trigonal ordered In₀.₂₅Ga₀.₇₅P₀.₇₅Sb₀.₂₅ (space group P3m1, trigonal), at p = 3 GPa by r2SCAN+rVV10+SOC → volume 23 Å³/atom
hexagonal Zr₃PtAl₃Ge₂ (space group P6̄2m, hexagonal) by PET-OMat-S (machine-learned potential) → volume 18 Å³/atom
tetragonal Zr₂MoCu (space group P4/mmm, tetragonal) by GGA-PBEsol → volume 17 Å³/atom
CuNiGe4 (space group R-3m) by HSE → volume 16 Å³/atom
orthorhombic ordered Si₀.₅Ge₀.₅ (space group Pmma, orthorhombic), at p = 1 GPa by SevenNet-l3i5 (machine-learned potential) → volume 22 Å³/atom
trigonal MgZrTeO₆ (space group P312, trigonal), +1% equibiaxial strain in (112̄0) by TM → volume 12 Å³/atom
tetragonal ordered In₀.₅Ga₀.₅As₀.₅P₀.₅ (space group P4̄m2, tetragonal), +1.5% strain applied along the [001] axis by GFN1-xTB (tight binding) → volume 25 Å³/atom
rhombohedral SnIn₂Te₄ (space group R3̄m, rhombohedral) by rVV10 → volume 33 Å³/atom
half-Heusler NbIrSn, -0.8% equibiaxial strain in (001) by r²SCAN → volume 20 Å³/atom
cubic Cu₂Si (space group Fm3̄m, cubic) by r²SCAN → volume 14 Å³/atom
trigonal PdO₂ (space group P3̄m1, trigonal) by SCAN+rVV10 → volume 11 Å³/atom
tetragonal CuNb₂Sb₃ (space group P4̄m2, tetragonal), +1.5% strain applied along the [001] axis by r²SCAN → volume 20 Å³/atom
CuNiO2 (space group C2/m), -0.5% biaxial strain in the (001) plane by PET-OMat-S (machine-learned potential) → volume 10 Å³/atom
rhombohedral Ca₂RhAl₃ (space group R3̄m, rhombohedral) by r²SCAN → volume 20 Å³/atom
tetragonal PtCuAg₂ (space group P4mm, tetragonal) by GGA-PBEsol → volume 15 Å³/atom
cubic LiScAuAl (space group F4̄3m, cubic) by MS2 → volume 16 Å³/atom
tetragonal ordered PbSe₀.₂₅Te₀.₇₅ (space group P4/mmm, tetragonal) by SevenNet-0 (machine-learned potential) → volume 34 Å³/atom
orthorhombic ordered Mg₀.₇₅Hg₀.₂₅S (space group Cmmm, orthorhombic) by r2SCANh+SOC → volume 19 Å³/atom
monoclinic Ag₃Pd₅Ni₂ (space group Pm, monoclinic) by SevenNet-0 (machine-learned potential) → volume 15 Å³/atom
trirutile ZnTa₂O₆, +3% strain applied along the [001] axis by r²SCAN → volume 12 Å³/atom; vs experiment: unstrained ZnTa2O6 (Pbcn): volume = 11.32 Å³/atom (diffraction)
wurtzite BeS, +1.5% equibiaxial strain in (112̄0) by r²SCAN → volume 15 Å³/atom
W3Cr (space group Pm-3n) by LAK → volume 15 Å³/atom
trigonal CaMgPd₂Ga₂ (space group P3̄m1, trigonal) by GGA-PBEsol → volume 19 Å³/atom
Bi2O2Se (space group I4/mmm), +3% biaxial strain in the (100) plane by PET-OMat-S (machine-learned potential) → volume 20 Å³/atom; vs experiment: unstrained Bi2O2Se (I4/mmm): volume = 18.49 Å³/atom (diffraction)
K2BaMo2O8 (space group R-3m), -2% uniaxial strain along [1-100] by r²SCAN → volume 17 Å³/atom
CdBe3S2Te2 (space group Pm) by B1WC → volume 20 Å³/atom
LaIBr2 (space group Cmc21), +1% uniaxial strain along [100] by r2SCAN+D3(BJ) → volume 35 Å³/atom
SrMgAl4 (space group P6/mmm), -1% uniaxial strain along [11-20] by GGA-PBEsol (remark: doubtful: the k-mesh, or the interpolation on it, may be too coarse) → volume 22 Å³/atom
orthorhombic Sc₂ZnAl₃ (space group Pmm2, orthorhombic) by GGA-PBEsol → volume 18 Å³/atom
rhombohedral AuGaS₂ (space group R3̄m, rhombohedral) by r²SCAN → volume 20 Å³/atom
CdTlP3O6 (space group R3) by GGA-PBEsol → volume 17 Å³/atom
tetragonal NbVW₂ (space group P4/mmm, tetragonal) by GGA-PBEsol → volume 15 Å³/atom